formula & symmetry & system & method & remark & mean atomic volume [Å^3/atom] & measured \\
\hline
PbSi$_4$Ge$_5$ & Imm2 & - & SevenNet-0 (machine-learned potential) & - & 24.0 & - \\
Cu & Fm$\bar{3}$m & - & PBE & - & 12.2 & volume = 11.49 Å³/atom (180 K, diffraction) \\
Nb$_2$O$_5$ & Pmm2 & - & LDA & - & 12.1 & Nb2O5 (C2/c): volume = 11.91 Å³/atom (diffraction) \\
RuCo$_3$Si$_4$ & R3 & ε$_{biax}$ = +3% in the (0001) plane & PBE & - & 12.0 & - \\
TiW2NbCo8 & R3m & - & r2SCAN & doubtful & 12.5 & - \\
NbMoN$_2$ & P6$_3$/mmc & ε$_{biax}$ = +3% in the (0001) plane & PET-OMAD-S (machine-learned potential) & - & 10.6 & - \\
AlB$_3$N$_2$P$_2$ & Amm2 & - & GFN1-xTB (tight binding) & doubtful: it relaxed to a cell whose proportions differ from the given one's by over 8% & 11.0 & - \\
ordered MgS$_{0.5}$Se$_{0.5}$ & R3m & at 3 GPa & PBE & - & 23.6 & - \\
MoAg & P4/mmm & +2.4% biaxial strain in the (001) plane & LDA & - & 15.7 & - \\
HfTi2NiSi4 & Pm & -2% biaxial strain in the (010) plane & PBEsol & - & 14.1 & - \\
PbSnSSe & R3m & ε$_{biax}$ = +2% in the (0001) plane & PET-MAD-S 1.6 (machine-learned potential) & - & 27.6 & - \\
Zr$_3$Al & Pm$\bar{3}$n & - & PET-OMAD-S (machine-learned potential) & - & 20.5 & Zr3Al (Pm-3m): volume = 21.18 Å³/atom (diffraction) \\